First-principles data

crystal & symmetry & system & measured & functional & remark & result \\
\hline
MgZn2Cd2Te5 & P1 & - & - & DFT-PBEsol & - & arithmetic mean of the Voigt and Reuss shear moduli 16.63 GPa; Young's modulus (Voigt–Reuss–Hill average) 44.22 GPa; highest Γ-point phonon frequency of the simulation cell 247.2 cm⁻¹; E$_{mix}$ (ref. MgZn$_{4}$Te$_{5}$ and MgCd$_{4}$Te$_{5}$, both I$\bar{4}$) 2.183 meV/atom; ν (Hill average) 0.330; polycrystalline P-wave velocity 3.485 km s⁻¹ \\
In$_{2}$Ga$_{2}$Al$_{3}$As$_{7}$ & #160 & - & - & DFT-PBEsol & doubtful: the gap is so narrow that the bands may be inverted & harmonic mean of the directional hole effective masses 0.105 m_e \\
Ca$_{2}$LaSc & #99 & - & - & PET-OMat-S (machine-learned potential) & - & formation energy 0.09 eV per atom \\
YSn & #63 & - & - & DFT-HSE06 & - & min. optical phonon freq. at Γ (imag. as negative) 72.75 cm⁻¹ \\
MgCd$_{5}$Te$_{6}$ & #21 & - & - & DFT-HSE06 & - & calculated VBM–CBM gap 1.80 eV \\
TaPt$_{2}$ & #139 & - & TaPt2 (Cmcm): volume = 15.90 Å³/atom (diffraction) & DFT-PBEsol & - & average volume per atom 15.9 Å³/atom \\
La$_{2}$P & #141 & - & - & DFT-PBEsol & without LO-TO splitting & maximum zone-center phonon frequency (no LO-TO splitting) 267 cm⁻¹ \\
RuGa2 & P4/mmm & - & - & DFT-PBEsol & - & bulk modulus 146 GPa \\
Ir$_{3}$PtSn$_{8}$ & #221 & - & - & MACE-MPA-0 (machine-learned potential) & - & average volume per atom 22.2 Å³/atom \\
ordered In$_{0.5}$Ga$_{0.5}$P$_{0.75}$As$_{0.25}$ & #35 & - & - & PET-OMAD-S (machine-learned potential) & without LO-TO splitting & maximum zone-center phonon frequency (no LO-TO splitting) 328 cm⁻¹ \\
thorium nitride fluoride & #166 & (0001)-plane biaxial strain: +2.25%, cell clamped out of plane & - & DFT-HSE06 & - & average nearest-neighbor distance 2.433 Å; shortest bond length from F to its first coordination sphere 2.654 Å; maximum first-shell F–neighbour separation r$_{max}$ 2.945 Å \\
ordered Ba$_{0.75}$Ca$_{0.25}$ & #25 & - & - & DFT-PBEsol & doubtful & average Fermi velocity 1.980 10⁵ m/s \\
ordered HgS$_{0.6}$Se$_{0.2}$Te$_{0.2}$ & #160 & - & - & PET-OMat-S (machine-learned potential) & without LO-TO splitting & maximum zone-center phonon frequency (no LO-TO splitting) 253 cm⁻¹ \\
Ti$_{2}$VAu & #131 & - & - & DFT-PBEsol & - & bulk modulus 172 GPa \\
Zr$_{5}$Li & #123 & - & - & DFT (LDA) & - & average volume per atom 20.8 Å³/atom \\
K$_{2}$NbF$_{4}$ & #139 & - & - & DFT-HSE06 & doubtful: it relaxed to a cell whose proportions differ from the given one's by over 8% & electronic density of states near the Fermi level (within about 0.2 eV) 0.660 states/eV per atom \\